First-principles data

BiNbO4 [C2/c], -0.75% biaxial strain in the (010) plane / SevenNet-l3i5 (machine-learned potential) / atomic volume 13.6 Å³ per atom; vs experiment: unstrained BiNbO4 (P-1): volume = 13.55 Å³/atom (diffraction)
Au2CuIn4 [C2/m], at 1 GPa / WC / theoretical band-gap energy 0.00 eV
Li$_{2}$TeI$_{6}$ [R$\bar{3}$] / optB88-vdW / formation energy per atom -1.02 eV/atom
LaCu$_{3}$As$_{2}$ [P$\bar{3}$m1], constrained to the LaCu$_{3}$P$_{2}$ lattice / DFT (r2SCAN) / average nearest-neighbour interatomic distance 2.518 Å / ⟨d$_{NN}$⟩ (As site, 10-fold coordination) 2.712 Å
HfNbO4 [C2/m, #12], on the lattice of HfVO4 / DFT (r2SCAN) / near-Fermi-level density of states (DOS, window half-width ≈ 0.4 eV) 0.218 states/eV per atom
Ta$_{2}$CoIrGe$_{2}$ [Pmc2$_{1}$], +1.2% isotropic strain within the (100) plane / DFT (PBEsol) / total energy per atom referenced to zero strain 4.160 meV/atom / avg. in-plane stress (+ = tension) 3.875 GPa
SbBSe [R$\bar{3}$m] / HISS / theoretical band-gap energy 0.00 eV
Nb5Mn4Ru [P4/mmm] / DFT (LDA) / near-Fermi-level density of states (DOS, window half-width ≈ 0.2 eV) 0.548 states/eV per atom
ordered GaAs$_{0.75}$Sb$_{0.25}$ [P$\bar{4}$m2], constrained to the In$_{4}$As$_{3}$Sb lattice / GFN1-xTB (tight binding) / B$_{0}$ 24 GPa
HfSn$_{2}$S$_{6}$, sheet / DFT (r2SCAN) / electron effective mass 0.65 m_e
Ga$_{3}$PBi$_{2}$ [P4/mmm] / SCAN (remark: doubtful: it includes the strain energy of another functional's geometry) / formation energy per atom 0.28 eV/atom
Ti9Mn3CN2 [P-3m1] / HISS / theoretical band-gap energy 0.00 eV
Al$_{5}$Ga$_{3}$P$_{4}$As$_{4}$ [P1], -4.5% [100] uniaxial strain / DFT (PBEsol) / atomic volume 17.7 Å³ per atom
β-MoGe$_{2}$ [I4/mmm], +1.2% isotropic strain within the (100) plane / SG4 / near-Fermi-level density of states (DOS, window half-width ≈ 0.2 eV) 0.264 states/eV per atom / average electron speed at the Fermi level 3.989 10⁵ m/s / total energy per atom referenced to zero strain 4.769 meV/atom / avg. in-plane stress (+ = tension) 4.264 GPa
Sr$_{2}$Ti$_{2}$P$_{2}$OF$_{2}$ [I4/mmm] / SevenNet-l3i5 (machine-learned potential) / elastic stiffness constant C$_{44}$ 34.44 GPa / ν$_{H}$ 0.285 / longitudinal wave velocity of the polycrystalline aggregate 5.574 km s⁻¹ / S-wave velocity of the polycrystalline material 3.057 km s⁻¹ / θ$_{D}$ from the mean sound velocity 391.3 K
Sc3Sb2Te [P-3m1], on the lattice of Y3Sb2Te / hybrid DFT (HSE06) / near-Fermi-level density of states (DOS, window half-width ≈ 0.2 eV) 0.365 states/eV per atom / isotropic shear modulus μ (Hill approximation) 26.69 GPa / Young's modulus (Voigt–Reuss–Hill average) 63.56 GPa / elastic stiffness constant C$_{11}$ 71.82 GPa / elastic stiffness constant C$_{12}$ 17.20 GPa / elastic stiffness constant C$_{13}$ 15.26 GPa
Bi$_{2}$LaInO$_{6}$ [R3] / DFT (PBEsol) / threshold energy for strong absorption (10 per micrometer) 3.112 eV / R at 589 nm 21.45 % / index of refraction at 589 nm 2.726 / imaginary refractive index (589 nm) 0.000 / index of refraction at 193 nm 1.972 / imaginary refractive index (193 nm) 1.478
PdTeO3 [P21/m], -1% biaxial strain in the (001) plane / hybrid DFT (HSE06) / theoretical direct gap E$_{g}$,dir 2.322 eV / optical transition energy (median) 7.046 eV
MnCuZn6 [P4/mmm], +1% biaxial strain in the (001) plane / PET-OMat-S (machine-learned potential) / atomic volume 14.0 Å³ per atom
Gd$_{3}$Pb$_{7}$ [Cmmm], constrained to the Gd$_{3}$Sn$_{7}$ lattice / HSEsol / theoretical band-gap energy 0.00 eV
Sr3CoN3 [Cmcm] / N12 / total magnetic moment per atom 0.00 μ_B/atom
NbW4 [I4/m] / hybrid DFT (HSE06) (remark: without LO-TO splitting) / highest Γ-point phonon frequency 269 cm^-1
Bi2MoO6 [Aea2] / DFT (PBEsol) / formation energy per atom -1.67 eV/atom
Mg3Y3PtCu2 [P-62m] / DFT (PBEsol) / formation energy per atom -0.42 eV/atom
Ni2CoAl3 [P4/mmm] / OFR2 (remark: doubtful: it includes the strain energy of another functional's geometry) / formation energy per atom -0.64 eV/atom
Al$_{2}$Ga$_{2}$SSe$_{5}$ [P$\bar{3}$m1] / r2SCAN+D3(BJ) / density 4.827 g cm⁻³ / average nearest-neighbour interatomic distance 2.496 Å / unit-cell edge length a 3.646 Å / ⟨d$_{NN}$⟩ (Al site, 6-fold coordination) 2.554 Å
Pt$_{4}$NiCu$_{3}$ [P4/mmm], ε = +3% along [100], all other strain components zero / PET-OMat-S (machine-learned potential) / total energy per atom referenced to zero strain 9.385 meV/atom / longitudinal stress in uniaxial tension (+) or compression (−) 7.114 GPa
MgPbSnTe3 [P3m1] / DFT (LDA) / atomic volume 29.2 Å³ per atom
D023 MnPd3 [I4/mmm], -2% biaxial strain in the (100) plane / DFT (r2SCAN) / near-Fermi-level density of states (DOS, window half-width ≈ 0.2 eV) 0.703 states/eV per atom / spin polarization around the Fermi energy -27.28 % / maximum site-projected spin moment 4.170 μB / total energy per atom referenced to zero strain 6.137 meV/atom / avg. in-plane stress (+ = tension) -3.527 GPa; vs experiment: unstrained MnPd3 (I4/mmm): ordered moment = 4 μB (powder, for Mn, neutron diffraction)
FeTi$_{2}$Si$_{2}$ [Immm], +1.5% shear deformation between [001] and [010] / DFT (r2SCAN) / theoretical band-gap energy 0.00 eV
Ba$_{2}$CdPBi [Cmc2$_{1}$] / DFT (PBEsol) / density 6.261 g cm⁻³ / average nearest-neighbour interatomic distance 2.998 Å / unit-cell edge length a 4.698 Å / cell parameter along the b axis 18.59 Å / c lattice constant 7.617 Å / average Ba-site bond length (first coordination sphere) 3.547 Å
LaVO3 [Imma], on the lattice of LaCrO3 / hybrid DFT (HSE06) / total magnetic moment per atom 0.00 μ_B/atom